Simulation summary

Formula	Space group	System	Functional	Remark	Result	observed
Sc₂GeSb₂Te₇	No. 164	+2% biaxial strain parallel to (0001), zero out-of-plane strain	B3PW91	-	calculated E_g 1.38 eV	-
Ba₂LaAsO₆	No. 12	-	DD-RSH-CAM	-	calculated smallest direct gap 7.292 eV	-
Sr₂LaNbO₆	No. 148	-	GGA-PBEsol	-	lowest zone-centre optic mode frequency (negative when imaginary) 70.43 1/cm; mean electronic dielectric constant ε_∞ 4.698; isotropically averaged refractive index n(λ → ∞) 2.167; birefringence Δn (n_e − n_o) -0.015	-
LaRu₂SiAs	No. 107	-0.5% isotropic strain within the (001) plane	GGA-PBEsol	-	lowest zone-centre optic mode frequency (negative when imaginary) 120.4 1/cm	-
Ti₃W₂Zn	No. 65	-	r²SCAN	-	volume 15.7 Å³/atom	-
BaPtF	No. 166	-	BLYP	doubtful	harmonic mean of the directional hole effective masses 4.325 m_e	-
PbSnSSe	No. 160	-	GGA-PBEsol	-	E_f -0.49 eV atom⁻¹	-
TaNiGa	No. 107	-	r²SCAN	-	basal-plane resistivity scaling figure of merit (ρ_0λ) 10.71 10⁻¹⁶ Ω m²; ρ_0 × λ (∥ c) 10.87 10⁻¹⁶ Ω m²	-
Ba₂Au	No. 166	-	GGA-PBEsol	-	DOS within ~0.2 eV of E_F 0.871 states/eV per atom; ⟨v_F⟩ 4.011 10⁵ m/s; VRH shear modulus G 5.88 GPa; Young's modulus (Voigt–Reuss–Hill average) 15.21 GPa; elastic stiffness coefficient c11 26.22 GPa; elastic stiffness coefficient c12 11.26 GPa	-
AgCuTlInTe₄	No. 82	-	GGA-PBEsol	-	volume 31.8 Å³/atom	-
CsK₃Au₂Sb₂	No. 6	-	MACE-MPA-0 (machine-learned potential)	-	lowest zone-centre optic mode frequency (negative when imaginary) 31.17 1/cm	-
TiPd2Zn	I4/mmm	-	GGA-PBEsol	-	E_f -0.64 eV atom⁻¹	-
ZnO	Pm-3n	-	PET-OMAD-S (machine-learned potential)	-	volume 14.5 Å³/atom	ZnO (P63mc): volume 11.90 Å³/atom (293 K, diffraction)
TiGeO₄	No. 119	+2.4% isotropic strain within the (001) plane	GGA-PBEsol	-	strain perpendicular to the (001) plane -2.588 %	-
CoNiCuAl₂	No. 156	-	LAK	-	calculated E_g 0.00 eV	-
SiS₂F₅	No. 12	-	rVV10	-	volume 14.7 Å³/atom	-